Formula	Symmetry	Functional	Result	measured
B2Ca2Rh5	Pbam, orthorhombic	GGA-PBE	density 7.20 g/cm³; energy above competing phases 121 meV/atom; cohesive energy 5.42 eV/atom; states at Fermi level 0.76 per eV per atom	-
antifluorite Na2Se	Fm-3m	GGA-PBE	shear modulus 15 GPa; Young's modulus 37 GPa	-
Ba2O6SnW	R3, rhombohedral	r²SCANh	volume 16.9 Å³ per atom	-
F3NbO3V	C2, monoclinic	r²SCAN+rVV10	computed band gap 1.10 eV	-
Na4O5W	P-1, triclinic	GGA-PBE	density 4.75 g/cm³; energy above competing phases -93 meV/atom	-
CdO3Se	Pnma, orthorhombic	r²SCAN	density 5.83 g/cm³; energy above competing phases -57 meV/atom; cohesive energy 3.54 eV/atom	-
Al4Co5Si2	Immm, orthorhombic	r²SCAN	shear modulus 116 GPa; Young's modulus 285 GPa	-
LiCuS	Cmme	r²SCANh	net moment 0.00 μB per atom	-
GeMnP2	I-42d, tetragonal	GGA-PBE	energy of formation -0.09 eV per atom	-
S4TaTl3	P-43m, cubic	HSE	computed band gap 4.14 eV	S4TaTl3 (I-43m): band gap 2.7 eV (optical absorption edge)
SbSe6Y3	C2/m, monoclinic	r²SCAN+rVV10	volume 29.0 Å³ per atom	-
V3Mo2O12	P-1	r²SCAN	energy of formation -2.31 eV per atom	-